First-principles data

Formula, Symmetry, System, Functional, Remark, Result, expt.
InSe, -, sheet, HSE06@PBE, -, theoretical band gap 2.0 eV, -
rhombohedral Fe₅Ni, "R3̄m, no. 166", (112̄0)-plane biaxial strain: -1.6%, MACE-MPA-0 (machine-learned potential), -, average volume per atom 14 A^3/atom, -
rhombohedral InAlO₃, "R3c, no. 161", (101̄0)-plane biaxial strain: +1%, DFT (PBE), -, average volume per atom 11 A^3/atom, -
orthorhombic CoPbSn₂, "Cmce, no. 64", -, DFT (PBE), -, max. atomic spin moment ms 0.000 μB, -
tetragonal PbSnO₃, "P4mm, no. 99", -, DFT (PBEsol), -, average volume per atom 14 A^3/atom, PbSnO3 (Fd-3m): volume 15.39 Å³/atom (diffraction)
tetragonal KBiSn₂O₆, "P4/mmm, no. 123", -, DFT (PBEsol), -, electron band mass 0.35 m₀, -
orthorhombic MnWB₂, "Amm2, no. 38", -, r2SCAN+rVV10, doubtful: it includes the strain energy of another functional's geometry, formation energy per atom -0.4 eV/atom, -
FeCu, R-3m, -, PW91, -, net spin moment 1.2 Bohr magnetons per atom, "FeCu (alloy, Fm-3m): saturation moment per atom 1.162 μB (0 K, saturation magnetization)"
monoclinic GaAl₃N₄, "Pm, no. 6", [100]–[010] shear strain: +3.6%, r2SCAN meta-GGA, -, theoretical band gap 4.0 eV, "Al0.75Ga0.25N (alloy, wurtzite, P63mc): band gap 5.25 eV (film, 300 K, deep-UV photoluminescence)"
monoclinic Ga₂Al₂As₃Sb, "Pm, no. 6", -, GFN1-xTB (tight binding), without LO-TO splitting, ω_max(Γ) 347 cm⁻¹, -
Fe2CoNi, P4/mmm, -, EAM (force field), doubtful: it relaxed to a cell whose proportions differ from the given one's by over 8%, bulk modulus K 157 GPa, -
orthorhombic MoW₃S₈, "Imm2, no. 44", (001)-plane biaxial strain: +0.8%, PBE+D3(BJ), -, hole effective mass (harmonic mean over directions) 0.676 m₀; strain-induced change in total energy 0.927 meV/atom; ⟨σ∥⟩ (tension positive) 1.210 GPa, -
T2-Ta5B2Si, I4/mcm, -, PET-OMat-S (machine-learned potential), without LO-TO splitting, ω_max(Γ) 577 cm⁻¹, -
tetragonal NaNb₄O₅F, "P4/mmm, no. 123", (001)-plane biaxial strain: -2%, PET-OMAD-S (machine-learned potential), -, strain-induced change in total energy 15.04 meV/atom; ⟨σ∥⟩ (tension positive) -9.923 GPa, -
trigonal SnSiO₄, "P3̄m1, no. 164", -, DFT (PBEsol), doubtful, hole effective mass (harmonic mean over directions) 2.430 m₀, -
beta-Si₃N₄, -, +2% axial strain in the [0001] direction, DFT (PBEsol), -, low-frequency dielectric constant 8, "unstrained Si3N4 (β, P63/m): static permittivity 7.9 (ceramic, 298 K)"
cubic Co₂ReGa, "Fm3̄m, no. 225", -, DFT (PBEsol), -, mean magnitude of the group velocity on the Fermi surface 1.726 10⁵ m/s; electron spin polarization in an energy window around EF -3.59 %; second-order elastic constant C11 243.8 GPa; second-order elastic constant C12 241.4 GPa; second-order elastic constant C44 135.9 GPa; max. atomic spin moment ms 1.296 μB, -
orthorhombic SnWO₅, "Pmc2₁, no. 26", (100)-plane biaxial strain: +2%, DFT (PBEsol), -, theoretical smallest direct gap 2.545 eV, -
orthorhombic CdHgSSe, "Pmm2, no. 25", (001)-plane biaxial strain: +2.4%, HSE06 hybrid DFT, -, theoretical band gap 0.8 eV, -
SnGeS₄, -, sheet, HSE06+D3(BJ), -, theoretical band gap 1.8 eV, -
MgMo4Al, C2/m, -, r2SCAN meta-GGA, -, min. Mg–1NN distance 2.852 angstrom; d_max from Mg to its first coordination shell 3.263 angstrom, -
WMo3S5Se3, Cm, -0.75% biaxial strain in the (100) plane, DFT (PBE), -, theoretical band gap 0.8 eV, -
tetragonal Ga₆Sb₅Bi, "P4̄m2, no. 115", -, DFT (PBE), -, GH 26.86 GPa; Hill-averaged Young's modulus 66.74 GPa; second-order elastic constant C11 83.05 GPa; second-order elastic constant C12 15.87 GPa; second-order elastic constant C13 30.41 GPa; second-order elastic constant C33 68.76 GPa, -
LaAlO3, P3m1, on the lattice of GdAlO3, SevenNet-0+D3(BJ) (machine-learned potential), -, min. optical phonon freq. at Γ (imag. as negative) 137.7 cm⁻¹, -
rhombohedral Al₂O₃, "R3m, no. 160", -1.2% axial strain in the [0001] direction, DFT (PBEsol), -, electron band mass 0.37 m₀, -
rhombohedral HfZr₃O₈, "R3̄m, no. 166", -, r2SCAN meta-GGA, doubtful: it includes the strain energy of another functional's geometry, formation energy per atom -3.7 eV/atom, -
orthorhombic Ge₂SSe, "Pmn2₁, no. 31", (010)-plane biaxial strain: +1.6%, PBE0@PBE, -, theoretical smallest direct gap 2.361 eV, "unstrained Ge2SSe (alloy, Pnma): smallest direct gap 1.38 eV (polarised absorption and photoreflectance)"
trigonal ZnSiN₂, "P3m1, no. 156", (0001)-plane biaxial strain: +3.6%, GW (G0W0@PBE), -, theoretical smallest direct gap 1.183 eV, -
TaRhIrCo, Pmmm, -, revPBE, -, DOS near EF (about ±0.2 eV) 0.622 states/eV per atom; mean magnitude of the group velocity on the Fermi surface 4.010 10⁵ m/s, -
E-phase TiNiSi, -, -, MACE-MPA-0 (machine-learned potential), -, average volume per atom 13 A^3/atom, volume 13.19 Å³/atom (diffraction)
orthorhombic ZrGeTe₄, "Cmc2₁, no. 36", -1.2% axial strain in the [001] direction, PET-MAD-S 1.6+D3(BJ) (machine-learned potential), -, strain-induced change in total energy 0.731 meV/atom; uniaxial normal stress (compression negative) -0.663 GPa, -
rock-salt LiBr, Fm-3m, at 1.5 GPa, r2SCAN meta-GGA, -, average volume per atom 19 A^3/atom, LiBr (Fm-3m) at ambient pressure: volume 20.81 Å³/atom (diffraction)